{"compound": "ordered AgGe0.5Sn0.5", "space_group": "P4/mmm", "method": "GGA-PBEsol", "density of states within about 0.2 eV of the Fermi energy [states/eV per atom]": 0.352, "G_VRH [GPa]": 8.92, "modulus of elasticity (Hill average) [GPa]": 25.87, "C11 [GPa]": 100.7, "C12 [GPa]": 80.19, "C13 [GPa]": 76.62}
{"compound": "Au3W", "space_group": "P6_3/mmc", "method": "HSE", "density of states within about 0.2 eV of the Fermi energy [states/eV per atom]": 0.518}
{"compound": "Zr2GaN", "space_group": "R-3m", "method": "r²SCAN", "density of states within about 0.2 eV of the Fermi energy [states/eV per atom]": 0.378, "avg. Fermi velocity vF [10⁵ m/s]": 4.905, "Drude plasma energy ħω_p averaged over directions [eV]": 4.272, "bare in-plane plasma frequency ωp,ab [eV]": 4.357, "Drude plasma frequency for light polarized along c [eV]": 4.098, "bulk resistivity × MFP, directional mean [10⁻¹⁶ Ω m²]": 16.53}
{"compound": "AlPdRh2", "space_group": "I4/mmm", "system": "at the lattice parameters of Rh2PdSn", "method": "PBEsol+SOC", "density of states within about 0.2 eV of the Fermi energy [states/eV per atom]": 1.381, "avg. Fermi velocity vF [10⁵ m/s]": 1.895}
{"compound": "Al6Y2Zr", "space_group": "P6/mmm", "system": "at the lattice parameters of Sc2ZrAl6", "method": "HISS", "density of states within about 0.2 eV of the Fermi energy [states/eV per atom]": 0.242}
{"compound": "CrMnTa", "space_group": "Imma", "method": "GGA-PBEsol", "density of states within about 0.2 eV of the Fermi energy [states/eV per atom]": 1.342, "electron spin polarization in an energy window around EF [%]": 12.62, "G_VRH [GPa]": 84.15, "modulus of elasticity (Hill average) [GPa]": 227.4, "largest local spin magnetic moment μ_spin [Bohr magnetons]": 0.738, "Poisson's ratio (Voigt–Reuss–Hill average)": 0.351}
{"compound": "alpha-Ti", "space_group": "P6_3/mmc", "method": "WC", "density of states within about 0.2 eV of the Fermi energy [states/eV per atom]": 1.124, "avg. Fermi velocity vF [10⁵ m/s]": 2.717, "Drude plasma energy ħω_p averaged over directions [eV]": 3.940, "bare in-plane plasma frequency ωp,ab [eV]": 3.913, "Drude plasma frequency for light polarized along c [eV]": 3.992, "bulk resistivity × MFP, directional mean [10⁻¹⁶ Ω m²]": 11.48, "measured": "plasma energy = 2.52 eV (Drude fit by eye to infrared optical constants)"}
{"compound": "Fe2CrCSn", "space_group": "P4/mmm", "method": "HSE", "density of states within about 0.2 eV of the Fermi energy [states/eV per atom]": 0.350, "electron spin polarization in an energy window around EF [%]": -7.10, "largest local spin magnetic moment μ_spin [Bohr magnetons]": 3.216}
{"compound": "BaLa2Se3", "space_group": "P-3m1", "method": "optB86b-vdW", "density of states within about 0.2 eV of the Fermi energy [states/eV per atom]": 0.483}
{"compound": "ZrIn3", "space_group": "I4/mmm", "system": "-1.2% biaxial strain in the (001) plane", "method": "MS-PBEl", "density of states within about 0.2 eV of the Fermi energy [states/eV per atom]": 0.320, "avg. Fermi velocity vF [10⁵ m/s]": 7.008, "E_strained − E_unstrained [meV atom⁻¹]": 4.286, "mean in-plane stress σ∥ (positive = tensile) [GPa]": -2.572}
{"compound": "Mo3W4", "space_group": "R3m", "method": "GGA-PBEsol", "density of states within about 0.2 eV of the Fermi energy [states/eV per atom]": 0.511, "G_VRH [GPa]": 146.3, "modulus of elasticity (Hill average) [GPa]": 378.6, "C11 [GPa]": 493.4, "C12 [GPa]": 202.9, "C13 [GPa]": 218.2}
{"compound": "LaNi2Al3", "space_group": "P6/mmm", "method": "LDA (VWN)", "density of states within about 0.2 eV of the Fermi energy [states/eV per atom]": 0.659}